PET-OMat-S (machine-learned potential) run on W3Rh5 (space group Amm2), at 6 GPa finished: volume = 14.4 Å³ per atom
LDA run on LiZrNO (space group P-6m2) finished: volume = 11.7 Å³ per atom
SCAN+rVV10 run on LaCoSn5 (space group P4/mmm) finished: volume = 23.5 Å³ per atom
HSE06 run on AgTl2TaO4 (space group Cm) finished: volume = 19.8 Å³ per atom
r2SCAN+SOC run on L21 LuCu2In finished: volume = 17.1 Å³ per atom; vs experimental value: volume = 17.24 Å³/atom (diffraction)
PET-OMat-S (machine-learned potential) run on Co2ZrGe2 (space group I4/mmm), +1.6% equibiaxial strain in (110) finished: volume = 15.0 Å³ per atom
GFN1-xTB (tight binding) run on W2Zr2S7Se (space group P3m1) (remark: doubtful: it relaxed to a cell whose proportions differ from the given one's by over 8%) finished: volume = 19.3 Å³ per atom
r2SCAN run on CaHfV2O8 (space group I-4m2) finished: volume = 12.5 Å³ per atom
r2SCAN run on In4GaAlNP5 (space group Cm) finished: volume = 22.1 Å³ per atom
PBEsol run on ordered Rb0.5K1.5O (space group P-4m2) finished: volume = 22.3 Å³ per atom
r2SCAN+rVV10 run on SnWPt2S4Se4 (space group C2/m) finished: volume = 21.5 Å³ per atom
PET-OMAD-S (machine-learned potential) run on Pt3Si2 (space group P-3m1) finished: volume = 15.7 Å³ per atom
BEEF-vdW run on ThOI2 (space group Cm) finished: volume = 31.1 Å³ per atom
r2SCAN+D3(BJ) run on TiSnTaSe6 (space group P3m1), -1% biaxial strain in the (10-10) plane finished: volume = 23.0 Å³ per atom
LDA run on GeSi3 (space group R3m) finished: volume = 20.5 Å³ per atom
r2SCAN+rVV10 run on Nb2RuCo (space group P4/mmm) finished: volume = 14.8 Å³ per atom
HSE06 run on Co2SnGe2 (space group P-3m1) finished: volume = 15.0 Å³ per atom
HSE06 run on Nb3B4 (space group Immm), -2.4% equibiaxial strain in (100) finished: volume = 10.0 Å³ per atom; vs experimental value: unstrained Nb3B4 (Immm): volume = 10.97 Å³/atom (diffraction)
r2SCAN run on ordered Cd0.125Zn0.875Se0.25Te0.75 (space group Pmm2), -0.8% equibiaxial strain in (010) finished: volume = 27.5 Å³ per atom
r2SCAN run on ordered Cd0.75Zn0.25S0.125Se0.875 (space group P3m1), +3% equibiaxial strain in (0001) finished: volume = 27.8 Å³ per atom
PET-OMat-S (machine-learned potential) run on ordered Mg0.25Hg0.25Zn0.5Te (space group P3m1) finished: volume = 32.6 Å³ per atom
HSE06 run on LuTaO4 (space group Cmc21) finished: volume = 13.1 Å³ per atom; vs experimental value: LuTaO4 (P2/c): volume = 11.92 Å³/atom (diffraction)
MS-PBEl run on CoPS (space group Pmn21) finished: volume = 13.5 Å³ per atom
r2SCAN run on MgCdZnSe3 (space group Imm2) finished: volume = 25.9 Å³ per atom